{"compound": "orthorhombic SrCuO2", "system": "pressure: 15 GPa", "method": "PET-MAD-S 1.6 (machine-learned potential)", "volume [Å³ per atom]": 12.5}
{"compound": "CsK3S2", "space_group": "Fmmm, no. 69", "method": "HSE06", "energy of formation [eV per atom]": -1.10}
{"compound": "NbSi2", "space_group": "P6/mmm, no. 191", "observed": "NbSi2 (P6222): volume 14.60 Å³/atom (diffraction)", "method": "LDA", "volume [Å³ per atom]": 14.4}
{"compound": "ZrSnPt3Se10", "space_group": "P3m1, no. 156", "system": "+1.6% (0001) biaxial strain, out-of-plane dimension fixed", "method": "vdW-DF-C09", "density of states within about 0.4 eV of the Fermi level [states/eV per atom]": 0.207}